First-principles data

Compound & Space group & Case & Theory & Remark & Result & measured \\
\hline
orthorhombic PbNiPt$_{2}$O$_{6}$ & Cmmm, no. 65 & - & DFT (r2SCAN) & - & density of states within about 0.2 eV of the Fermi level 0.425 states/eV per atom & - \\
trigonal YAl$_{5}$B$_{2}$N$_{8}$ & P3m1, no. 156 & - & PET-OMat-S (machine-learned potential) & - & lowest optical phonon at the zone centre (negative if imaginary) -63.07 cm⁻¹ & - \\
tetragonal Sr$_{2}$PbTiO$_{6}$ & P4mm, no. 99 & - & DFT (PBEsol) & - & mean electron mass 0.30 electron masses & - \\
Bi3Se2S2 & C2/m & - & DFT (r2SCAN) & - & energy of formation -0.3 eV per atom & - \\
rhombohedral PdInSn & R3m, no. 160 & - & DFT (r2SCAN) & - & density 8.669 g/cm³; mean distance to the nearest neighbour 2.764 Å; lattice constant a 3.396 Å; lattice constant c 19.56 Å; mean distance from the Pd site to its 12 nearest neighbours 3.084 Å & - \\
tetragonal Y$_{3}$CoZn$_{2}$ & P4/mmm, no. 123 & external pressure of 2 GPa & WC & doubtful: the average over energy may be far from the value at the Fermi level itself, and can even change the other way & density of states within about 0.2 eV of the Fermi level 0.764 states/eV per atom & - \\
rhombohedral HgMg$_{3}$S$_{3}$Te & R3m, no. 160 & - & hybrid DFT (HSE06) & doubtful: it includes the strain energy of another functional's geometry & energy of formation -1.1 eV per atom & - \\
monoclinic MnFePt$_{3}$Ni$_{3}$ & C2/m, no. 12 & - & SevenNet-0 (machine-learned potential) & - & shear modulus (Hill average) 62.43 GPa; Young's modulus (Hill average) 165.8 GPa; Poisson's ratio (Hill average) 0.328; longitudinal speed of sound in a polycrystal 4.212 km/s; transverse speed of sound in a polycrystal 2.131 km/s; elastic Debye temperature 301.2 K & - \\
hexagonal ZnSnSSe & P6$_{3}$mc, no. 186 & -0.5% (0001) biaxial strain & MS-PBEl & - & mean electron mass 0.45 electron masses & - \\
orthorhombic CaSc$_{2}$O$_{4}$ & Pnma, no. 62 & +4.5% strain applied along the [010] axis & DFT (r2SCAN) & - & lattice constant a 9.359 Å; lattice constant b 3.289 Å; lattice constant c 11.00 Å; density 3.804 g/cm³; mean distance to the nearest neighbour 2.143 Å; shortest distance from Ca to its first shell of neighbours 2.455 Å & CaSc2O4 (Pnma): a = 9.453, b = 3.141, c = 11.123 Å (diffraction, on the paper's own axes); unstrained CaSc2O4 (Pnma): density 3.89 g/cm³ \\
trigonal GaBN$_{2}$ & P3m1, no. 156 & (0001) in-plane biaxial strain of +2%, no out-of-plane cell relaxation & DFT (PBEsol) & - & mean electron mass 0.35 electron masses & - \\
trigonal Ca$_{2}$YO$_{3}$ & P-3m1, no. 164 & - & RPA@r²SCAN & - & energy of formation -3.1 eV per atom & - \\